1. Sr4Sb2O (space group I4mm, no. 107): DFT (r2SCAN) formation energy -1.8 eV/atom
2. AgCrSe2 (space group R3m, no. 160): r2SCAN+rVV10 hole mass in the heaviest direction 1.15 mₑ, holes' distance to the next band at their edge 0.00 eV, electrons' least distance to the next band, among the states near their edge 0.75 eV, holes' least distance to the next band, among the states near their edge 0.00 eV
3. KLiNb2O6 (space group R3, no. 146): r2SCAN, static, by perturbation theory powder-averaged static d 14.48 pm/V, largest static d for like polarisations 19.26 pm/V
4. LuOs3B2 (space group P6/mmm, no. 191): DFT (r2SCAN) volume 13 Å³/atom [lab value: volume = 13.16 Å³/atom (diffraction)]
5. ScAlSi (space group Cmcm, no. 63): PBEsol, Reuss's bound at 300 K Reuss bulk modulus at 300 K by PBEsol 98 GPa
6. vacancy-ordered double perovskite Cs2SnI6: DFT (r2SCAN) theoretical band gap 0.5 eV
7. PbZn4Te5 (space group P3m1, no. 156): r2SCAN with spin-orbit coupling band gap with spin-orbit coupling in r2SCAN 1.18 eV
8. CsCdIBr2 (space group P4/mmm): r2SCAN+rVV10 magnetic moment 0.0 μB/atom
9. Cs2Li2ZrTe4 (space group C2/m, no. 12): hybrid DFT (HSE06) theoretical band gap 1.0 eV
10. RbAc2CuTeSe3 (space group R3m, no. 160): DFT (r2SCAN) formation energy -1.7 eV/atom
11. TaNbB2O8 (space group I-4m2, no. 119): DFT (r2SCAN) static dielectric constant 16
12. Na2TiSe3 (space group C2/m, no. 12): r2SCAN+rVV10 magnetic moment 0.0 μB/atom
13. CsSn2O3F3 (space group F-43m): hybrid DFT (HSE06) volume 17 Å³/atom
14. NaEuSnF6 (space group P3): r2SCAN+rVV10 largest atomic moment 6.15 μB, magnetisation 0.59 T, size of the spin polarisation at Fermi level 99 %, lead of parallel spins over the best other order 5 meV per magnetic atom
15. LaYSi2 (space group Cmcm, no. 63): DFT (r2SCAN) volume 24 Å³/atom
16. Ti5OsSb (space group R3m): DFT (r2SCAN) (remark: the magnetic order is undecided) largest atomic moment 0.98 μB, magnetisation 0.00 T, size of the spin polarisation at Fermi level 0.0 %
17. PbSi3O8 (space group Immm, no. 71): DFT (r2SCAN) electron effective mass 0.35 m_e
18. Ca2ScSbO6 (space group Fm-3m, no. 225): DFT (r2SCAN) electronic permittivity 3.84
19. Li2TiVN3 (space group R3m): DFT (r2SCAN) volume 9 Å³/atom
20. beta-Y2Si2O7: DFT (r2SCAN) density 4.01 g/cm³, energy above competing phases -23 meV/atom, cohesive energy 6.91 eV/atom [lab value: density = 4.02 g/cm³ (β, theoretical (X-ray) density)]
21. Ag2PdCl6 (space group R-3, no. 148): DFT (LDA) formation energy -0.6 eV/atom
22. Nb2WO7F (space group Cmmm, no. 65): r2SCAN+rVV10 magnetic moment 0.0 μB/atom
23. Sc4O4(OH)3F (space group Pm): DFT (r2SCAN) magnetic moment 0.0 μB/atom
24. rhombohedral BaTiO3 (space group R3m, no. 160): hybrid DFT (HSE06) theoretical least direct gap 4.15 eV [lab value: BaTiO3 (tetragonal, P4mm): smallest direct gap = 3.13 eV (single crystal, 298 K, from k^2 extrapolation, optical absorption edge)]